PBE predicts that Mo2W3Ta2 [Fmm2] (remark: doubtful: it includes the strain energy of another functional's geometry) has a formation energy from the elements of -0.04 eV per atom.
MACE-MPA-0 (machine-learned potential) gives InAl3Sc2N6 [P1] a bulk modulus B_0 of 146 GPa.
PBEsol predicts that a (001)-oriented BiIn surface [P4/nmm] (thickness t = 4.9 Å) has a work function φ of 4.56 eV.
PBEsol gives NbDyO4 [P2/c] a total magnetic moment per atom of 0.83 μ_B/atom.
PBE gives the (10-11) surface of SrAl2Si2 [P-3m1] (6.5 Å film) (remark: doubtful: the gap is so narrow that the bands may be crossed or inverted) a calculated direct gap E_g,dir of 0.180 eV.
LDA predicts that a 2D sheet of Sb2Te3 [Pnma] (2-layer slab) has an energy of cleavage of 0.32 J/m2.
Stillinger-Weber (force field) gives Zn8Cd2TeS5Se4 [Pm] a VRH shear modulus G of 33.81 GPa, a VRH-averaged elastic modulus E of 88.39 GPa, a highest zone-center phonon frequency of the computed cell of 445.9 cm-1, a mixing energy relative to CdZn4S3Se2 and CdZn4Te3Se2 in the Cm structure of 1.636 meV per atom, an isotropic Poisson ratio (VRH) of 0.307 and a speed of sound (longitudinal, polycrystalline) of 4.973 km/s.
r2SCAN predicts that a Mn-for-W substitution (MnW) (site 1 of 2) in MoW3Si8 [P2/m] (site fraction 1/6) has a DOS within ~0.4 eV of E_F of 0.131 states/eV per atom, a near-E_F spin polarization of 29.71 %, a total magnetic moment per cell of 0.985 μB and a maximum site-projected spin moment of 1.342 μB.
PET-MAD-S 1.6+D3(BJ) (machine-learned potential) gives Sb4S3Se3 [Pm] a formation energy from the elements of -0.33 eV per atom.
MACE-MPA-0 (machine-learned potential) gives WHfTe8 [P422] (remark: without LO-TO splitting) a highest Γ-point phonon frequency of 150 cm-1.
optB88-vdW gives Bi2AlGa [P3m1] a formation energy from the elements of 0.00 eV per atom.
PBE gives Al5GaAs6 [Pmm2] an average high-frequency dielectric constant of 10.26 and a n_avg (long-wavelength limit, mean over directions) of 3.203.
PW91 gives a neutral Si vacancy (site 1 of 3) in open-framework Si (Si24) [Cmcm] (36-atom cell, from the pure elements) (remark: doubtful: it includes the strain energy of another functional's geometry) a formation energy E_f of 3.44 eV.
PBEsol predicts that B substituting for C (site 4 of 4) in MoSi3C4 [P3m1] (1 in 16) has a DOS within ~0.4 eV of E_F of 0.236 states/eV per atom.
PBEsol gives a Zn-for-In substitution (ZnIn) (site 3 of 4) in Sc3In5N8 [Cmm2] (doped with 10% zinc) (remark: doubtful) a total magnetic moment per cell of 0.331 μB and a maximum site-projected spin moment of 0.071 μB.
LDA+U gives a sheet of CrOCl [Pmmn] (3 layers) a maximum site-projected spin moment of 2.947 μB.
HSE06@PBE gives a (11-20)-oriented RbCsF2 surface [R-3m] (thickness t = 4.2 Å) an electron affinity of 0.80 eV.
LAK predicts that NaNCO [R3m] (remark: doubtful: it includes the strain energy of another functional's geometry) has a formation energy from the elements of -1.13 eV per atom. Experiment gives it a formation enthalpy of -1.05 eV/atom (298.15 K, critically evaluated thermochemical data).
MACE-MPA-0 (machine-learned potential) gives a neutral Cd monovacancy (VCd) (next to 4 Te) in Cd3SeTe2 [P6_3mc] (36-atom cell, chemical potentials of the pure elements) a formation energy E_f of 1.78 eV.
HSE06 predicts that chalcopyrite SnZnAs2 [I-42d] has a calculated energy gap of 0.69 eV. In experiments on it, the band gap is 0.75 eV.
MACE-MPA-0 (machine-learned potential) gives a (100)-oriented NbTaN2 surface [Imm2] (thickness t = 4.4 Å) an E_surf of 2.65 J/m2.
LDA predicts that a neutral Si monovacancy (VSi) (site 6 of 14) in GeSi14C [P3m1] (48-atom cell, chemical potentials of the pure elements) (remark: doubtful: it includes the strain energy of another functional's geometry) has a formation energy E_f of 3.56 eV.
PBEsol predicts that the (11-20) surface of NaCoOTe [R3m] (4.9 Å film) (remark: doubtful: the cells may differ in a second way, such as a distortion that only some of them made, so their differences needn't come from the stated change) has a VBM depth below vacuum of 3.79 eV.
PBE+D3(BJ) gives a 2D sheet of CuSnO2 [P4mm] (3-layer slab) a work function φ of 5.12 eV.
PBEsol predicts that the (110) surface of AlN [Fm-3m] (4.3 Å film) has a work function φ of 4.42 eV. Experiment gives AlN (P63mc) a work function of 4.7 eV.
r²SCAN+D4 predicts that a neutral Al vacancy in Al2S3 [R-3c] (40-atom cell, S-rich) has a formation energy E_f of 3.46 eV.
MS2 predicts that a (010)-oriented AlGa3P2As2 surface [Cm] (thickness t = 9.9 Å) has a calculated energy gap of 1.10 eV.
PW91 predicts that rocksalt NbC has a DOS within ~0.2 eV of E_F of 0.373 states/eV per atom and an average Fermi velocity of 7.957 10⁵ m/s.
PBEsol gives a thin film exposing the (110) face of Mo (with a thickness of about 9 Å) a DOS within ~0.2 eV of E_F of 0.962 states/eV per atom.
PBE predicts that a (111)-oriented cubic SnMg2 surface (thickness t = 15.7 Å) has a VBM depth below vacuum of 3.33 eV.
r2SCAN predicts that the (11-20) surface of ScInO3 [R3c] (8.1 Å film) has an average nearest-neighbor distance ⟨d_NN⟩ of 2.053 Å, a film thickness (nucleus to nucleus) of 7.350 Å and a shortest nearest-neighbor distance of 1.919 Å.
PBEsol predicts that a (100)-oriented Co3PtPd2O6 surface [C2/m] (thickness t = 14.7 Å) has an E_surf of 1.81 J/m2.